crystal; symmetry; case; theory; remark; computed bandgap [eV]; observed
ZrSi7C8; #156; -; HSE06@PBE; -; 1.8; -
ordered Mg0.625Cd0.375S; #16; under uniaxial strain of -1% in the [100] direction; r²SCAN; -; 3.0; -
HfSiC2; #156; -; GGA-PBE; -; 0.8; -
ScGaO3; #12; -; GGA-PBEsol; doubtful; 3.5; -
h-BN; P63/mmc; +2% uniaxial strain along [0001]; optB88-vdW; -; 3.5; unstrained BN (hexagonal, P63/mmc): band gap 6.4 eV (approximate)
CdMnTe2; Cmmm; +2% biaxial strain in the (100) plane; r²SCAN; -; 0.0; unstrained CdMnTe2 (alloy, F-43m): band gap 2.2 eV (293 K, optical absorption edge)
Na2Se (sodium selenide); #194; pressurized to 0.5 GPa; HSE06@PBE; -; 2.0; -
α-quartz-type carbon dioxide; -; -; GW (G0W0 from PBEsol); -; 9.1; -
ordered TaMoS2.5Se1.5; #6; -; SCAN; -; 0.0; -
SnHf3O8; P3m1; -; GGA-PBE; -; 4.1; -
cubic barium zirconate; #221; -; GGA-PBEsol; -; 3.2; band gap 5.3 eV (cubic perovskite)
ordered MoSe0.5Te1.5; -; two-dimensional (2D) nanosheet, strained +0.75% along both in-plane axes; rSCAN; -; 0.0; -
Co6TaGeSi; #174; -; DFT-LDA; -; 0.0; -
tetragonal perovskite potassium niobate; -; -; HSE06@PBE; -; 3.5; -
MgHgZnS3; #156; -2.4% biaxial strain parallel to (0001), zero out-of-plane strain; HSE; -; 2.1; -
MgGeN2; R-3m; -1% biaxial strain in the (0001) plane; HSE06@PBE; -; 3.7; MgGeN2 (Pna21): band gap 4.28 eV (film, optical transmittance)
Cd3In; #139; pressurized to 8 GPa; GGA-PBE; -; 0.0; -
Cd2GeZnS4; #38; pressurized to 6 GPa; r2SCAN+D3(BJ); -; 0.0; -
LiZrPt2; #225; pressurized to 6 GPa; PW91; -; 0.0; -
MgZnO2; P3m1; -; HSE06@PBE; -; 3.6; Mg0.5Zn0.5O (alloy): band gap 4.5 eV (film, metastable solid solution)
CoFeB; Ima2; -0.8% biaxial strain in the (001) plane; GGA-PBEsol; -; 0.0; -
face-centered cubic titanium; -; uniaxially strained by +1.6% along [110], zero transverse strain; r²SCAN; -; 0.0; unstrained Ti (hexagonal): band gap 0 eV (a metal, no gap)
ordered AlP0.5As0.5; #156; under uniaxial strain of -2.4% in the [0001] direction; HSE06@PBE; -; 2.3; -
GeSn5; P3m1; -4.5% uniaxial strain along [0001], other dimensions held; LAK; -; 0.0; -